Simulation summary

Within PBEsol, GaN3Sc2 (No. 139) is found to have an enthalpy of formation of -1.4 eV atom⁻¹.
Within MACE-MPA-0 (machine-learned potential), BePPr3Se4 (No. 215) (1 GPa) is found to have an atomic volume of 28 Å³ per atom.
Within rSCAN, CoLi2Mn3O8 (No. 160) (under biaxial strain of +1% in the (0001) plane) is found to have a theoretical energy gap of 0.2 eV.
Within HSE06, a two-dimensional structure of FePS4 (in the NiPS4 lattice) is found to have a largest atomic spin magnetic moment of 1.137 μ_B.
Within MS2, wurtzite CuI (No. 186) (+1% [0001] uniaxial strain) is found to have an atomic volume of 27 Å³ per atom. As measured, unstrained CuI (P63mc) has a volume of 28.51 Å³/atom (diffraction).
LiNi2Tl (No. 194) was studied in PBEsol, where its enthalpy of formation equals 0.1 eV atom⁻¹.
Within LDA, BrF2La2N (No. 187) is found to have an atomic volume of 20 Å³ per atom.
Within HSE06, HgCd3S2Se2 (P3m1) is found to have a theoretical energy gap of 1.2 eV.
Within r2SCAN, δ-MoN (No. 186) (under biaxial strain of +1.6% in the (0001) plane) is found to have an atomic volume of 10 Å³ per atom. In experiments on unstrained MoN (P63mc), the volume is 10.01 Å³/atom (diffraction).
AlZn (No. 221) was studied in PBE, where its density equals 4.693 g/cm³, its average nearest-neighbor distance ⟨dNN⟩ equals 2.769 Å, its a equals 3.197 Å and its d_min(Zn–any atom) equals 2.769 Å.
A two-dimensional structure of Se2Ti (in the GeSe2 lattice) was studied in r2SCAN+rVV10, where its E_vac − EF equals 5.4 eV.
Al2GaIn3N6 (No. 156) (under biaxial strain of +0.5% in the (10-10) plane) was studied in LDA, where its theoretical energy gap equals 0.2 eV.
Within LDA, AsCNb2 MAX phase (No. 194) (+1.5% equibiaxial strain in (0001), other strain components zero) is found to have a density of states within about 0.2 eV of the Fermi energy of 0.350 states/eV per atom.
Hf2O8SiSn (No. 2) (under biaxial strain of -1% in the (010) plane) was studied in PET-OMat-S+D3(BJ) (machine-learned potential), where its strain energy per atom equals 2.600 meV per atom and its mean in-plane stress σ∥ (positive = tensile) equals -3.784 GPa.
Within GFN1-xTB (tight binding), wurtzite AlP (P63mc) (remark: without LO-TO splitting) is found to have a highest optical phonon frequency at Γ of 372 cm^-1.
Cl6GeK2Sn (No. 6) (under biaxial strain of -0.75% in the (100) plane) was studied in PBEsol, where its strain energy per atom equals 0.295 meV per atom and its mean in-plane stress σ∥ (positive = tensile) equals -0.132 GPa.